Computed values

PbBr2 (Pnma), +1% uniaxial strain along [100]
functional: rev-vdW-DF2
cell parameter a: 7.615 Å
lattice parameter b: 4.450 Å
length of lattice vector c: 12.97 Å
density: 5.548 g/cm^3
mean nearest-neighbour (NN) spacing: 3.056 Å
shortest bond length from Pb to its first coordination sphere: 3.055 Å
lab value: unstrained PbBr2 (orthorhombic, Pnma): density 6.69 g/cm³ (298 K)

δ3-molybdenum mononitride
functional: PBE
cell parameter a: 5.745 Å
length of lattice vector c: 5.672 Å
density: 9.009 g/cm^3
mean nearest-neighbour (NN) spacing: 2.150 Å
shortest bond length from N to its first coordination sphere: 2.136 Å
longest N–X distance (X = first-shell neighbor): 2.228 Å
lab value: a = 5.725, c = 5.608 Å (hexagonal, N superlattice); MoN (hexagonal): density 9.2 g/cm³ (298 K)

In2GaAlSb4 (Cm)
functional: PBE
cell parameter a: 15.05 Å
lattice parameter b: 4.542 Å
length of lattice vector c: 7.880 Å
density: 5.090 g/cm^3
mean nearest-neighbour (NN) spacing: 2.739 Å
β (conventional cell): 99.97 °

4H-germanium (P63/mmc)
functional: PBEsol
cell parameter a: 4.005 Å
length of lattice vector c: 13.12 Å
density: 5.296 g/cm^3
mean nearest-neighbour (NN) spacing: 2.450 Å
lab value: a = 3.99, c = 13.107 Å (4-layer polytype, powder X-ray diffraction refinement); Ge (α, Fd-3m): density 5.32 g/cm³

PtIrGeSi (Pmn21)
functional: PBEsol
cell parameter a: 3.599 Å
lattice parameter b: 5.501 Å
length of lattice vector c: 6.095 Å
density: 13.43 g/cm^3
mean nearest-neighbour (NN) spacing: 2.437 Å
shortest bond length from Pt to its first coordination sphere: 2.452 Å

ZrTiSi2 (P21/m), +2% equibiaxial strain in (100)
functional: PBEsol
cell parameter a: 5.084 Å
lattice parameter b: 3.768 Å
length of lattice vector c: 6.868 Å
density: 4.930 g/cm^3
mean nearest-neighbour (NN) spacing: 2.550 Å
shortest bond length from Zr to its first coordination sphere: 2.652 Å

Cr3Au9B5 (Amm2)
functional: PBE
cell parameter a: 3.164 Å
lattice parameter b: 15.83 Å
length of lattice vector c: 9.755 Å

ZnSn3O4 (P4mm), at p = 6 GPa
functional: PBE+D3(BJ)
cell parameter a: 5.262 Å
length of lattice vector c: 4.268 Å
density: 6.824 g/cm^3
mean nearest-neighbour (NN) spacing: 2.084 Å
shortest bond length from Zn to its first coordination sphere: 2.028 Å
longest Zn–X distance (X = first-shell neighbor): 2.028 Å